DFT results

r2SCAN+rVV10 gives rhombohedral Cs3C14 (R-3) a V/N of 13.1 Å³/atom. PBE0 gives rhombohedral Sc2O3 (scandium oxide) (R-3c) a V/N of 11.6 Å³/atom. Experiment gives Sc2O3 (Ia-3) a volume of 11.89 Å³/atom (296 K, diffraction). r2SCAN gives cubic Ca3Ga (Pm-3m) a V/N of 30.6 Å³/atom. r2SCAN+U predicts that Y11GaW12O48 (Cm) has a V/N of 13.0 Å³/atom. r2SCAN+rVV10 gives monoclinic Tl2CuVSe4 (C2) a V/N of 26.3 Å³/atom. r2SCANh gives tetragonal Zn16PbSn7Si8P32 (P-4) a V/N of 20.7 Å³/atom. r2SCANh predicts that monoclinic Ca8HgGe15O40 (Pm) has a V/N of 10.9 Å³/atom. r2SCAN+U predicts that tetragonal CuMoO4 (copper molybdate) (P42/m) has a V/N of 22.6 Å³/atom. Measurements on CuMoO4 (P-1) find a volume of 11.13 Å³/atom (diffraction). HSE06 gives InGaN2 (Pna21) a V/N of 13.2 Å³/atom. r2SCAN gives tetragonal Cu2MoO4 (P4/nbm) a V/N of 13.4 Å³/atom. vdW-DF-cx predicts that tetragonal TaSiSb (P4/nmm) has a V/N of 18.0 Å³/atom. r2SCAN gives Sc8Zr4Co2Ru3Al (Immm) a V/N of 19.9 Å³/atom. r2SCAN gives orthorhombic Y3Si2As (Pmmn) a V/N of 22.9 Å³/atom. r2SCAN predicts that Nb2Ga5Ge (P-4m2) has a V/N of 15.8 Å³/atom. r2SCAN predicts that rhombohedral La2Ru3Os (R-3m) has a V/N of 19.0 Å³/atom. HSE06+D3 gives monoclinic HgCd(OH)2F2 (P21) a V/N of 11.8 Å³/atom. r2SCANh gives tetragonal BaMg2Ga2N4 (P4/m) a V/N of 13.3 Å³/atom. r2SCAN predicts that tetragonal AcGaN2 (P4/nmm) has a V/N of 14.8 Å³/atom. r2SCAN gives rhombohedral Ga2TeSe (R3m) a V/N of 28.7 Å³/atom. r2SCAN gives orthorhombic VCo2B4 (Immm) a V/N of 7.7 Å³/atom. r2SCAN+rVV10 gives orthorhombic BiSc2TaO8 (Imm2) a V/N of 12.3 Å³/atom. r2SCAN predicts that monoclinic Na3CaTi4Si8O24 (P2) has a V/N of 11.1 Å³/atom. r2SCAN gives CoRh2Cd (Fm-3m) a V/N of 14.7 Å³/atom. r2SCAN+U gives monoclinic FeAl(PO4)2 (C2) a V/N of 15.1 Å³/atom.